When Au4Bi4Cu (I-42m) (at 6 GPa) is calculated with PBEsol, the atomic volume is 22.2 Å^3/atom.
When PtS6SnZr (P3m1) is calculated with PET-MAD-S 1.6+D3(BJ) (machine-learned potential), the Voigt–Reuss–Hill shear modulus is 28.23 GPa, the VRH-averaged elastic modulus E is 70.01 GPa, the elastic constant C11 is 152.0 GPa, the elastic constant C12 is 40.43 GPa, the elastic constant C13 is 16.26 GPa and the elastic constant C33 is 41.03 GPa.
We ran r2SCAN+D3(BJ) on HfMgO3 (P4mm) and found that its atomic volume is 13.4 Å^3/atom.
When CdHgS4Zn2 (I-4) is calculated with sX-LDA, the computed E_g (direct) is 1.778 eV.
When Ag2BiGaSe4 (C2/m) is calculated with r2SCAN, the ⟨d_NN⟩ (Ga site, 6-fold coordination) is 2.708 Å.
We ran r2SCAN on AlCaPt2Sn (P4/nmm) and found that its DOS within ~0.2 eV of E_F is 0.544 states/eV per atom, its elastic constant C11 is 112.7 GPa, its elastic constant C12 is 79.24 GPa, its elastic constant C13 is 107.7 GPa, its elastic constant C33 is 161.8 GPa and its elastic constant C44 is 35.07 GPa.
When Br4IIn5 (C2/m) (+1.2% shear strain between [001] and [010]) is calculated with r2SCAN, the mean nearest-neighbour distance is 3.231 Å, the smallest first-neighbour distance of iodine is 3.459 Å and the largest I–ligand distance in the first coordination shell is 3.510 Å.
We ran r2SCAN on Ga2SeTi6 (Fm-3m) and found that its K_0 is 110 GPa.
When CoF5Lu (C2/c) is calculated with PBEsol, the magnetic moment per atom is 0.43 μB per atom.
We ran r2SCAN+rVV10 on C10H10I2N2Pd (C2/m) (remark: doubtful) and found that its m_e* is 0.87 m₀.
When Al2LaO6Sc (P-3m1) (+0.5% uniaxial strain along [11-20]) is calculated with r2SCAN, the average lateral strain is -0.182 %.
When CuMnO2 (P-1) is calculated with PBEsol+SOC, the maximum atom-resolved spin moment is 3.472 μB and the largest orbital moment magnitude on any atom is 0.006 μB. Experiment gives it an ordered moment of 3.03 μB (triclinic low-temperature crednerite (C-1 setting), for Mn, 4 K, neutron powder diffraction).